[PBE+D3] pyrophanite (MnO3Ti) (space group R-3) (remark: D3 may have made this false): mean atomic volume = 11 Å³/atom; vs experiment: volume = 10.89 Å³/atom (diffraction)
[r2SCANh] Cs2Hg3I8 (space group Cm): mean atomic volume = 48 Å³/atom; vs experiment: volume = 45.23 Å³/atom (294 K, diffraction)
[r2SCAN0] BiCdClO2 (space group P21/m): mean atomic volume = 19 Å³/atom; vs experiment: volume = 18.65 Å³/atom (293 K, diffraction)
[r2SCAN+D3] Al2Fe3Si4 (space group Cmcm): mean atomic volume = 12 Å³/atom; vs experiment: volume = 12.81 Å³/atom (293 K, diffraction)
[B3LYP] AgTi2 (space group I4/mmm): mean atomic volume = 18 Å³/atom
[r²SCAN] I5Nb (space group P-1): mean atomic volume = 42 Å³/atom; vs experiment: volume = 37.95 Å³/atom (diffraction)
[HSEsol] skutterudite CeOs4P12: mean atomic volume = 15 Å³/atom
[MS2] Cu6La4MnS10 (space group P-1): mean atomic volume = 19 Å³/atom; vs experiment: volume = 19.36 Å³/atom (diffraction)
[HSE06+D3] alpha-LiO4PZn: mean atomic volume = 12 Å³/atom; vs experiment: volume = 12.02 Å³/atom (diffraction)
[r2SCAN+D3] O3ScTb (space group Pnma): mean atomic volume = 12 Å³/atom; vs experiment: volume = 12.39 Å³/atom (diffraction)
[OFR2] hexagonal CrSi2: mean atomic volume = 12 Å³/atom; vs experiment: volume = 12.02 Å³/atom (diffraction)
[HSE06+D3] Co2Na7O6 (space group C2/c): mean atomic volume = 13 Å³/atom; vs experiment: volume = 14.47 Å³/atom (diffraction)
[OFR2] CsCl-type TmZn: mean atomic volume = 21 Å³/atom; vs experiment: volume = 21.70 Å³/atom (diffraction)
[HSE06+D3] rock-salt EuS: mean atomic volume = 25 Å³/atom; vs experiment: volume = 26.58 Å³/atom (diffraction)
[HSEsol] cubic Laves phase Fe2Lu: mean atomic volume = 16 Å³/atom
[r2SCAN0] BCo2 (space group I4/mcm): mean atomic volume = 9 Å³/atom; vs experiment: volume = 8.85 Å³/atom (diffraction)